compound, space group, case, experiment, method, result
RhSbS, Pmn2₁, -, -, r2SCAN+rVV10, "computed smallest direct band-gap energy Eg,dir 1.00 eV"
CaLuPd₂(110) slab, Fm-3m, -, -, GGA-PBE, specific surface energy 0.83 J m⁻²
cesium cadmium bromide, P6₃/mmc, -, "formation enthalpy -743 kJ/mol (powder, 298.1 K, solution calorimetry)", r2SCAN+rVV10, E_f -1.50 eV per atom
Ba₂CdB₆O₁₂, R-3, -, -, r2SCAN+rVV10, volume per atom 11.9 Å3/atom
BaNiGa, Pnma, "(101) surface, no spin", -, r2SCAN meta-GGA, specific surface energy 0.66 J m⁻²
PtBe, Cmcm, -, -, GGA-PBE, E_f -0.67 eV per atom
ZnAlSbI, P-3m1, -, -, HSE06 hybrid DFT, "computed smallest direct band-gap energy Eg,dir 1.28 eV"
RuSi4P4, P1, (101) surface, -, r2SCAN+rVV10, VBM depth below vacuum (semi-local functional) 5.57 eV; depth of the conduction band minimum below the vacuum level in semilocal DFT 3.93 eV
LaAuC, C2/m, -, -, r2SCAN+rVV10, volume per atom 21.8 Å3/atom
CuGaSe₂–CuGaS₂ alloy (40% CuGaS₂) doped with Zn to 10^20.55 cm⁻³ and grown at 950 °C at anion share 1 and copper share 1, -, -, -, HSE (33% exact exchange) defect energies in mass action, common logarithm of the number of holes per cubic centimeter 19.84; supersaturation of the dopant -0.0555 eV
LiMg₅TaO₈, Immm, -, -, r2SCAN meta-GGA, E_f -2.90 eV per atom
AlTeI, Pmmn, -, -, rev-vdW-DF2, volume per atom 35.5 Å3/atom
ZrRhAs, Pnma, -, -, r2SCAN meta-GGA, computed band-gap energy 0.00 eV
"hBN with C on B(-1,0) B(1,2) N(0,1) N(1,1) and O on N(-1,1) and Be on B(-1,1) at (+2.5, +2.5)% strain", -, -, -, PBE, zero-phonon line energy 2.317 eV; Huang–Rhys S factor 2.72; radiative recombination lifetime 13.9 ns; Stark dipole moment 13.2 D; triplet excitation energy 1.87 eV
dicobalt boride, I4/mcm, -, "band gap 0 eV (a metal, no gap)", r2SCAN meta-GGA, computed band-gap energy 0.00 eV
PtTeIBr, P21/m, -, -, optB86b-vdW, E_f -0.31 eV per atom
rock-salt cadmium oxide, -, -, volume 12.94 Å³/atom (diffraction), r2SCAN+rVV10, volume per atom 12.9 Å3/atom
PbBiVO₅, C2/m, -, -, r2SCAN+rVV10, magnetic moment 0.00 μB per atom
"Al with 0.24% Ca, 60 nm grains and Σ5(310) boundaries", -, -, -, PBE with saddles, residual solute concentration in the matrix 0.027 at%; E_segr -1.43 eV
BaZnOSe, P6₃mc, -, -, r2SCAN meta-GGA, magnetic moment 0.00 μB per atom
"Si: silicon with 1 F and 1 Sn added, and 3 Si removed, in charge state −1, structure 2d2a2c", -, -, -, r2SCAN meta-GGA, relative energy (starting structure = 0) -1.18 eV
La2RuPt, Pm-3m, -, -, r2SCAN meta-GGA, magnetic moment 0.00 μB per atom
BaGaSn, P6₃/mmc, -, -, r2SCAN+rVV10, magnetic moment 0.00 μB per atom
As-doped ZnTe (10^16.15 cm⁻³) grown at 550 °C with an anion share of 0.5, -, -, -, HSE (33% exact exchange) defect and phase energies in mass action, supersaturation of the dopant -0.645 eV